{"compound": "PbZnSe2", "system": "two-dimensional (2D) nanosheet", "method": "PBE", "unit-cell parameter a [Å]": 4.099, "average nearest-neighbor distance ⟨dNN⟩ [Å]": 2.613, "height difference Δz between the highest and lowest atoms [Å]": 5.089, "shortest Se–neighbor distance in the first coordination shell [Å]": 2.409, "longest Se bond length in the first coordination shell [Å]": 2.817}
{"compound": "AgNaO", "space_group": "P4/mmm", "method": "PBEsol", "remark": "without LO-TO splitting", "highest phonon wavenumber at q = 0 (without LO–TO splitting) [cm^-1]": 592}
{"compound": "MoWTe4", "space_group": "P-6m2", "method": "rev-vdW-DF2", "electron band mass [m_e]": 0.47}
{"compound": "CaCl2-type CaBr2", "system": "+1.2% biaxial strain in the (100) plane", "method": "PBEsol", "longest Ca bond length in the first coordination shell [Å]": 2.895, "lattice strain Δd/d0 of the (100) planes [%]": -1.419}
{"compound": "MgCd2HgS4", "space_group": "P1", "method": "MACE-MPA-0 (machine-learned potential)", "atomic volume [Å3/atom]": 25.7}
{"compound": "In6As5Sb", "space_group": "P3m1", "system": "-4.5% biaxial strain in the (11-20) plane", "method": "PBEsol", "unit-cell parameter a [Å]": 4.255, "c-axis length [Å]": 20.41, "theoretical density [g/cm^3]": 5.912, "average nearest-neighbor distance ⟨dNN⟩ [Å]": 2.590, "shortest Sb–neighbor distance in the first coordination shell [Å]": 2.704, "longest Sb bond length in the first coordination shell [Å]": 2.746}
{"compound": "CuAl2", "space_group": "I4/mmm", "method": "r2SCAN", "bulk modulus B0 [GPa]": 111, "expt.": "CuAl2 (I4/mcm): bulk modulus = 113.4 GPa (4.2 K, ultrasonic pulse-echo)"}
{"compound": "Mg3ZnTe4", "space_group": "Cmmm", "method": "PET-MAD-S 1.6 (machine-learned potential)", "formation enthalpy [eV per atom]": -0.79}